DFT results

monoclinic Si2GeC (Cm, monoclinic), +2% uniaxial strain along [010], other dimensions held
functional: r2SCAN meta-GGA
calculated band gap: 0.00 eV

monoclinic MgZnO2 (C2/m, monoclinic), -3.6% uniaxial strain along [100]
functional: DFT-LDA
calculated band gap: 2.23 eV
experiment: Mg0.5Zn0.5O (alloy): band gap 4.5 eV (film, metastable solid solution)

cubic Cu3AgI4 (P-43m, cubic)
functional: GGA-PBEsol
calculated band gap: 1.09 eV

Sc8AlInN10 (P2/m), +4.5% biaxial strain in the (001) plane, other dimensions held
functional: HSE06 hybrid DFT
remark: doubtful: the step to a band edge, which was taken from another method's bands, may not hold here
calculated band gap: 1.31 eV

trigonal LiSbTe2 (P-3m1, trigonal), -3% uniaxial strain along [0001]
functional: HSE06@PBE
calculated band gap: 0.81 eV

3R-AgAlO2, -3.6% uniaxial strain along [0001]
functional: HSE06@PBE
calculated band gap: 3.21 eV
experiment: unstrained AgAlO2 (3-layer polytype, R-3m): band gap 3.2 eV (powder, diffuse reflectance)

hexagonal SnGe (P6_3mc, hexagonal), at 1 GPa
functional: r2SCAN meta-GGA
calculated band gap: 0.00 eV

α-Cr2O3
functional: HSE06 hybrid DFT
calculated band gap: 4.50 eV
experiment: band gap 3.5 eV (eskolaite)

rock salt MgO
functional: r2SCAN meta-GGA
calculated band gap: 5.55 eV
experiment: band gap 8.0 eV (rock-salt, approximate value)

NaGaO2 (R-3m)
functional: r²SCANh
calculated band gap: 4.80 eV

orthorhombic B3PAsSb (Imm2, orthorhombic)
functional: GGA-PBEsol
calculated band gap: 0.52 eV

tetragonal BaCaW2O8 (I-4, tetragonal), at 10 GPa
functional: DFT-LDA
calculated band gap: 4.03 eV

La4N3F3 (P2/m), -4.5% biaxial strain in the (001) plane
functional: r2SCAN meta-GGA
calculated band gap: 0.94 eV

CaTl2Si2 (P4mm), +1% biaxial strain in the (110) plane
functional: revPBE+D3(BJ)
calculated band gap: 0.00 eV

WMo3Se8 (P-6m2), +1% uniaxial strain along [1-100], other dimensions held
functional: HSE06@PBE
calculated band gap: 1.17 eV

hexagonal TiReS4 (P-6m2, hexagonal)
functional: PBE+D3(BJ)
calculated band gap: 0.00 eV